DFT results

GGA-PBE predicts that O substituting for N (site 2 of 3) in LaY4N5 (R-3m) (1 in 15) (remark: doubtful) has a substitution energy E_sub of -3.43 eV. GGA-PBEsol gives ε-HfH₂ (remark: doubtful) a Fermi-surface average of vF of 4.997 10⁵ m/s. PBE+D3(BJ) gives an atomically thin sheet of HfTe₂ (#164) (3 monolayers) an average nearest-neighbor distance ⟨dNN⟩ of 2.872 Å, a separation of the outermost nuclei along the surface normal of 16.81 Å and a mean interlayer d-spacing of 6.600 Å. GGA-PBE gives Hf substituting for Nb in TaNbAl6 (Cmmm) (under -0.75% of biaxial strain in the (010) plane ({001} on the underlying tetragonal axes), 1 in 4) (remark: doubtful: it includes the strain energy of another functional's geometry) a substitution energy E_sub of 0.16 eV. MS2 gives 1T-HfS₂ (#164) (remark: doubtful: it includes the strain energy of another functional's geometry) a ΔEf of -1.67 eV atom⁻¹. r²SCAN predicts that a neutral vacant Al site (Va_{Al}) (site 6 of 6) in Al₃N₂P (#156) (36-atom supercell) has a maximum displacement of a host atom from its unrelaxed position of 0.456 Å. GGA-PBE predicts that the (010) surface of NaLaGa8 (C2/m) (6.6 Å film) has a vacuum work function of 3.93 eV. r²SCAN predicts that N-site O (O_{N}) in Nb₂CN (#44) (sublattice concentration 1/8) has a substitution energy E_sub of -2.19 eV. PET-OMat-S (machine-learned potential) predicts that the (001) surface of α-Bi2Pd (C2/m) (11.2 Å film) has a surface energy γ of 0.33 J m-2. r²SCAN predicts that AlBN2 (R3m) has a unit-cell edge length a of 2.853 Å, a lattice parameter c of 13.97 Å, a mass density of 3.330 g/cm3, an average nearest-neighbor distance ⟨dNN⟩ of 1.643 Å and a shortest interatomic distance d_min of 1.520 Å. GGA-PBE predicts that the GeTiO₄ (100) surface (#65) (d_slab = 9.7 Å) has a CBM depth below vacuum of 6.42 eV. PBE+D3(BJ) gives the InGaP₂ (100) surface (#31) (d_slab = 8.0 Å) a surface energy γ of 0.86 J m-2. GGA-PBEsol predicts that the wurtzite CdTe (101̄0) surface (#186) (d_slab = 15.9 Å) has an average nearest-neighbor distance ⟨dNN⟩ of 2.779 Å, a separation of the film's two opposite outermost atomic planes of 13.79 Å and a shortest interatomic distance d_min of 2.702 Å. HSEsol gives the CdPbSeTe (112̄0) surface (#156) (d_slab = 9.2 Å) a calculated minimum vertical band gap of 2.205 eV. HSE06@PBE predicts that a sheet of Sb2AsClBr2 (Pmn21) (2 layers) (remark: doubtful: the cells may differ in a second way, such as a distortion that only some of them made, so their differences needn't come from the stated change) has a calculated energy band gap of 1.57 eV. PET-OMat-S (machine-learned potential) predicts that AlTaO₄ (#12) has a volume of 12.1 Å^3/atom. When it is measured, the volume is 11.73 Å³/atom (diffraction).